Calculated properties

At the r²SCAN level, orthorhombic LiClO₄ (#62) shows a V/N of 12 Å³ per atom. Experimentally, it has a volume of 12.05 Å³/atom (diffraction).